[r²SCAN] TaVN₂ [P3m1]: unit cell dimension a = 3.533 Å, unit cell dimension c = 12.64 Å, mass density = 9.474 g/cm^3, average nearest-neighbor distance = 2.013 Å, shortest bond length from V to its first coordination sphere = 1.948 Å, distance from vanadium to the furthest atom in its first coordination sphere = 2.162 Å
[PBE+D3(BJ)] In₃GaTeSe₃ [Cm], [001] axis strained uniaxially by +2%: unit cell dimension a = 16.79 Å, unit-cell parameter b = 4.009 Å, unit cell dimension c = 7.132 Å, mass density = 5.454 g/cm^3, average nearest-neighbor distance = 2.631 Å, shortest bond length from Ga to its first coordination sphere = 2.536 Å
[GGA-PBE] ε-Ag3Sn [Pmmn], +2.25% uniaxial strain along [100]: unit cell dimension a = 4.999 Å, unit-cell parameter b = 6.030 Å, unit cell dimension c = 5.193 Å, mass density = 9.384 g/cm^3, average nearest-neighbor distance = 2.963 Å, shortest bond length from Ag to its first coordination sphere = 2.955 Å [lab value: Ag3Sn (Pmmn): a = 4.78, b = 5.968, c = 5.184 Å (diffraction, on the paper's own axes); unstrained Ag3Sn (Cu3Ti type (oP8), Pmmn): density 9.93 g/cm³]
[r²SCAN] MgZn₃P₂S [P4/mmm]: unit cell dimension a = 5.159 Å, unit cell dimension c = 4.905 Å, mass density = 4.001 g/cm^3, average nearest-neighbor distance = 2.471 Å
[GGA-PBEsol] La₆CdInC₂ [P4/mmm], (110) in-plane biaxial strain of +1.6%: unit cell dimension a = 5.175 Å, unit cell dimension c = 10.47 Å, mass density = 6.424 g/cm^3, average nearest-neighbor distance = 2.798 Å, shortest bond length from Cd to its first coordination sphere = 3.607 Å, distance from cadmium to the furthest atom in its first coordination sphere = 3.711 Å
[GGA-PBEsol] hafnium zirconate [P-4m2], [110] axis strained uniaxially by +0.8%: unit cell dimension a = 3.580 Å, unit cell dimension c = 5.148 Å, mass density = 8.399 g/cm^3, average nearest-neighbor distance = 2.070 Å, shortest bond length from Zr to its first coordination sphere = 2.075 Å, distance from zirconium to the furthest atom in its first coordination sphere = 2.075 Å
[PBE+U] MnTl₂V₂O₈ [P4bm]: unit cell dimension a = 8.975 Å, unit cell dimension c = 5.728 Å
[r²SCAN] cesium hexaiodoplatinate(IV) [Fm-3m]: unit cell dimension a = 11.57 Å, mass density = 5.245 g/cm^3, average nearest-neighbor distance = 3.010 Å, shortest bond length from Cs to its first coordination sphere = 4.094 Å, distance from cesium to the furthest atom in its first coordination sphere = 4.094 Å [lab value: a = 11.361 Å (diffraction)]
[GGA-PBE] potassium tetrafluoroargentate(II) [Cmmm]: unit cell dimension a = 6.331 Å, unit-cell parameter b = 11.42 Å, unit cell dimension c = 3.822 Å, mass density = 3.149 g/cm^3, average nearest-neighbor distance = 2.310 Å, shortest interatomic distance involving Ag = 2.076 Å
[GGA-PBEsol] AgNbO3 [P4/mbm], +2% biaxial strain in the (001) plane: unit cell dimension a = 5.605 Å, unit cell dimension c = 3.916 Å, mass density = 6.716 g/cm^3, average nearest-neighbor distance = 2.096 Å, shortest bond length from O to its first coordination sphere = 1.958 Å, distance from oxygen to the furthest atom in its first coordination sphere = 2.018 Å [lab value: unstrained AgNbO3 (phase not stated): density 6.8 g/cm³ (theoretical (X-ray) density); unstrained AgNbO3 (tetragonal P4/mbm): a = 5.582, c = 3.959 Å (733 K)]
[GGA-PBEsol] Co₂AgCu₂ [C2/m], [001] axis strained uniaxially by +2%: unit cell dimension a = 8.102 Å, unit-cell parameter b = 3.443 Å, unit cell dimension c = 5.960 Å, mass density = 9.635 g/cm^3, average nearest-neighbor distance = 2.476 Å, shortest bond length from Co to its first coordination sphere = 2.430 Å
[rev-vdW-DF2] WPI [P-6m2]: unit cell dimension a = 3.374 Å, unit cell dimension c = 12.38 Å, mass density = 9.292 g/cm^3, average nearest-neighbor distance = 2.631 Å
[PBE+U] Gd₂Ru₃Rh₂B₄ [Pbam]: unit cell dimension a = 9.135 Å, unit-cell parameter b = 10.07 Å, unit cell dimension c = 3.098 Å
[r²SCAN] cadmium metastannate [C2/m], [010] axis strained uniaxially by +2.4%: unit cell dimension a = 12.11 Å, unit-cell parameter b = 3.335 Å, unit cell dimension c = 7.162 Å, mass density = 6.712 g/cm^3, average nearest-neighbor distance = 2.053 Å, shortest bond length from Sn to its first coordination sphere = 1.982 Å [lab value: unstrained CdSnO3 (perovskite type, Pnma): density 7.615 g/cm³ (X-ray cell volume)]
[GGA-PBEsol] YCrGe₃ [P6₃/mmc], spin-paired calculation: unit cell dimension a = 6.040 Å, unit cell dimension c = 5.438 Å, mass density = 6.936 g/cm^3, average nearest-neighbor distance = 2.555 Å
[GGA-PBEsol] Ti₂AlN [P6₃/mmc]: unit cell dimension a = 2.965 Å, unit cell dimension c = 13.53 Å, mass density = 4.411 g/cm^3, average nearest-neighbor distance = 2.250 Å [lab value: a = 2.987 Å (powder, X-ray diffraction), density 4.31 g/cm³ (hexagonal H phase, 298 K, calculated from lattice parameters)]
[PBE+U] Gd₂SeCl₄ [C2/c]: unit cell dimension a = 15.87 Å, unit-cell parameter b = 6.465 Å, unit cell dimension c = 7.067 Å, conventional unit cell angle β = 97.70 degrees
[r²SCAN] Sn₄GeSi₇ [Cm]: unit cell dimension a = 18.04 Å, unit-cell parameter b = 4.108 Å, unit cell dimension c = 8.291 Å, mass density = 4.139 g/cm^3, average nearest-neighbor distance = 2.461 Å, conventional unit cell angle β = 103.7 degrees
[GGA-PBEsol] ScTlSe₂ [R-3m], [0001] axis strained uniaxially by -3.6%: unit cell dimension a = 3.948 Å, unit cell dimension c = 21.94 Å, mass density = 6.851 g/cm^3, average nearest-neighbor distance = 2.822 Å, shortest bond length from Tl to its first coordination sphere = 3.164 Å, distance from thallium to the furthest atom in its first coordination sphere = 3.164 Å [lab value: unstrained ScTlSe2 (R-3m): a = 3.937, c = 23.194 Å (powder)]
[PBE+U] Rb2LiNiF6 [Fm-3m]: unit cell dimension a = 8.280 Å
[GGA-PBE] AuNiSn₂ [P-6m2], (0001) in-plane biaxial strain of -1.2%: unit cell dimension a = 4.109 Å, unit cell dimension c = 11.02 Å, mass density = 10.16 g/cm^3, average nearest-neighbor distance = 2.643 Å, shortest bond length from Au to its first coordination sphere = 2.711 Å, distance from gold to the furthest atom in its first coordination sphere = 3.121 Å
[r²SCAN] LaCu₃Pt₂ [P6/mmm]: unit cell dimension a = 5.245 Å, unit cell dimension c = 4.244 Å, mass density = 11.82 g/cm^3, average nearest-neighbor distance = 2.677 Å, shortest bond length from Pt to its first coordination sphere = 2.607 Å, distance from platinum to the furthest atom in its first coordination sphere = 2.607 Å
[GGA-PBE] VCo₂Ni [R-3m]: unit cell dimension a = 5.009 Å, unit cell dimension c = 18.16 Å
[r²SCAN] zinc silicon nitride [R3m]: unit cell dimension a = 3.053 Å, unit cell dimension c = 15.54 Å, mass density = 4.824 g/cm^3, average nearest-neighbor distance = 1.773 Å, shortest bond length from Si to its first coordination sphere = 1.644 Å, distance from silicon to the furthest atom in its first coordination sphere = 1.644 Å